chalcopyrite As$_{2}$SiZn, (001)-plane biaxial strain: -3% | PET-OMat-S (machine-learned potential) | strain energy per atom: 14.72 meV atom⁻¹ | mean in-plane stress σ$_{∥}$ (positive = tensile): -3.653 GPa
Ag$_{2}$Ge$_{2}$O$_{3}$ [R$\bar{3}$m], at 3 GPa | PBEsol | calculated band gap: 0.64 eV
Cu$_{3}$Se$_{2}$ [Cmm2], (001)-plane biaxial strain: -2.4% | r2SCAN | a: 8.744 Å | lattice parameter b: 8.745 Å | unit cell dimension c: 4.460 Å | ρ$_{calc}$: 6.790 g/cm³ | mean distance to the closest neighbouring atom: 2.438 Å | minimum first-shell coordination distance d$_{min}$ of Cu: 2.425 Å [observed: unstrained Cu3Se2 (umangite, tetragonal, P-421m): density 6.604 g/cm³ (298 K, natural mineral)]
CdPbTe$_{2}$ [P3m1] | r²SCAN+D3(BJ) | electron effective mass m*: 0.32 m₀
AlAsGa$_{4}$PSb$_{3}$ [Cm] | HSE06@PBE | calculated band gap: 0.82 eV
CaF2-type NiSi$_{2}$, (110)-plane biaxial strain: -1.6% | PBEsol | volume: 12.9 Å3/atom [observed: unstrained NiSi2 (Fm-3m): volume 13.17 Å³/atom (diffraction)]
Mo$_{5}$N$_{6}$Nb [C2/m], under uniaxial strain of -1.5% in the [001] direction | r2SCAN | volume: 10.1 Å3/atom
AsCu$_{4}$P$_{3}$Zn$_{4}$ [P$\bar{4}$3m], (001)-plane biaxial strain: -1.5% | PBE | ρ$_{calc}$: 6.041 g/cm³ | mean distance to the closest neighbouring atom: 2.456 Å | minimum first-shell coordination distance d$_{min}$ of Cu: 2.438 Å | maximum distance from Cu to its first-shell neighbors: 3.023 Å | strain perpendicular to the (001) plane: 1.975 %
Ge$_{2}$Sc$_{2}$Te$_{5}$ [P$\bar{3}$m1] | LDA (remark: doubtful: it includes the strain energy of another functional's geometry) | formation energy: -0.67 eV/atom
SSe$_{3}$VW [P3m1] | MACE-MPA-0 (machine-learned potential) (remark: doubtful: it includes the strain energy of another functional's geometry) | formation energy: -0.55 eV/atom
w-BN, under uniaxial strain of +2.4% in the [1$\bar{1}$00] direction | PBE | volume: 6.1 Å3/atom [observed: unstrained BN (F-43m): volume 5.91 Å³/atom (diffraction)]
LiBa2Fe3O6 [Fmmm] | PBE+U | maximum site-projected spin moment: 3.690 μ_B
CdMg$_{2}$O$_{8}$Zn$_{5}$ [Cm], (001)-plane biaxial strain: +0.5% | PBEsol | electron effective mass m*: 0.18 m₀
AgCuPdSn [Pm], (100)-plane biaxial strain: +2.4% | PBEsol | density of states within about 0.2 eV of the Fermi energy: 0.365 states/eV per atom | strain energy per atom: 7.636 meV atom⁻¹ | mean in-plane stress σ$_{∥}$ (positive = tensile): 3.153 GPa
Bi2RuFeO6 [R3], +0.8% uniaxial strain along [0001] | PBE | volume: 12.9 Å3/atom
O$_{8}$Si$_{3}$Sn [C2] | PBEsol (remark: doubtful) | directional harmonic mean hole mass ⟨1/m$_{h}$*⟩⁻¹: 4.118 m₀
cubic perovskite CaHfO$_{3}$ | r2SCAN | electron effective mass m*: 0.51 m₀
Mg$_{3}$SSe$_{2}$ [Cmc2$_{1}$], (010)-plane biaxial strain: +1% | PBEsol | electron effective mass m*: 0.21 m₀
MoAs [I41md], -0.5% biaxial strain in the (001) plane | PBEsol | a: 3.310 Å | unit cell dimension c: 11.57 Å | ρ$_{calc}$: 8.957 g/cm³ | mean distance to the closest neighbouring atom: 2.529 Å | minimum first-shell coordination distance d$_{min}$ of Mo: 2.529 Å | maximum distance from Mo to its first-shell neighbors: 2.545 Å
AlInN$_{2}$ [P3m1], (0001)-plane biaxial strain: +0.5% | PBE0 | calculated band gap: 2.62 eV [observed: Al0.5In0.5N (alloy, wurtzite, P63mc): optical gap 2.56 eV (film, sputtered on sapphire, degenerate n-type 10^20-10^21 cm-3, Burstein-Moss shifted)]
Ga$_{3}$K$_{2}$Mg$_{3}$ [R3m] | PBE+D3 | calculated band gap: 0.00 eV
AlO$_{4}$Ta [P$\bar{4}$m2], at 4 GPa | PBE | volume: 9.9 Å3/atom [observed: AlO4Ta (C2/m) at ambient pressure: volume 11.73 Å³/atom (diffraction)]
MoSe$_{4}$V, two-dimensional crystal | vdW-DF-cx | density of states within about 0.2 eV of the Fermi energy: 0.549 states/eV per atom | degree of spin polarisation around E$_{F}$: -14.97 % | maximum site-projected spin moment: 0.637 μ_B
CrFe$_{4}$ [C2/m], +3.6% uniaxial deformation along [001], cell otherwise fixed | MACE-MPA-0 (machine-learned potential) | strain energy per atom: 15.50 meV atom⁻¹ | uniaxial normal stress (compression negative): 11.26 GPa
Ba2CaTi3O9 [P-3m1] | r2SCAN | electron effective mass m*: 0.62 m₀
In2PN [P4/mmm] | PET-OMat-S (machine-learned potential) | formation energy: 0.41 eV/atom
AlBiGaP [Pmm2] | LDA (remark: doubtful: it includes the strain energy of another functional's geometry) | formation energy: -0.09 eV/atom
Si$_{2}$Zr [Fddd] | PBE | density of states within about 0.2 eV of the Fermi energy: 0.323 states/eV per atom
CN$_{2}$NbZr$_{2}$ [I4mm] | PBEsol | density of states within about 0.2 eV of the Fermi energy: 0.311 states/eV per atom
AlGa$_{2}$P$_{4}$Tl [Pm] | PET-OMat-S (machine-learned potential) | volume: 22.5 Å3/atom
SSe$_{2}$TeZn$_{4}$ [P3m1] | r2SCAN | calculated band gap: 0.87 eV
SiGe [P3m1] | HSEsol | calculated band gap: 0.91 eV [observed: Si0.5Ge0.5 (alloy, amorphous): optical gap 1.43 eV (film, hydrogenated a-Si,Ge:H, about 50 at.% Ge, magnetron sputtered, Tauc plot)]